Compound	Symmetry	System	experiment	Functional	Result
IrSnV	P2_1/c	-	-	PBE	lattice constant a 4.460 Å; lattice constant b 8.130 Å; lattice constant c 5.496 Å; β of the conventional cell 90.20 °
Cu2O	Pn-3m	-	volume = 12.97 Å³/atom (diffraction)	PET-OMAD-S+D3(BJ) (machine-learned potential)	volume 12.2 Å³ per atom
PtS4Zr	P2/m	-	-	PBE+D3(BJ)	hole mass (harmonic mean over directions) 0.530 m_e
ScCuTe2	P3m1	-	-	PBE+U	calculated smallest direct gap 0.918 eV
F4MnNi	Cmmm	uniaxially strained by -2.4% along [100]	-	PBE+U	volume 12.2 Å³ per atom
GeO6Si2	C222	(010)-plane biaxial strain: +2%, cell clamped out of plane	-	HSE06@PBE	calculated smallest direct gap 6.459 eV
WC-type NNb	P-6m2	-	-	PBE	elastic constant C33 762.8 GPa; elastic constant C44 214.9 GPa
AgLuP2Zn	P3m1	-	-	PET-MAD-S 1.6 (machine-learned potential)	lowest optical phonon at the zone centre (negative if imaginary) 74.44 cm⁻¹
Cu2Te	Imm2	-	-	RPBE	energy relative to the Fm-3m structure -12.02 meV/atom
PtS2Se2W	P2/m	-	-	r²SCAN	density of states within about 0.2 eV of the Fermi level 0.516 states/eV per atom
rock-salt GaN	Fm-3m	-	-	r2SCAN+D3(BJ)	energy relative to the wurtzite structure 377.0 meV/atom
S2Se2TiZr	-	two-dimensional crystal, uniaxial ΔL/L0 = +2% along the in-plane direction orthogonal to a shortest lattice vector	-	PBEsol	energy relative to the unstrained cell 3.156 meV/atom; uniaxial stress, positive in tension 1.409 N/m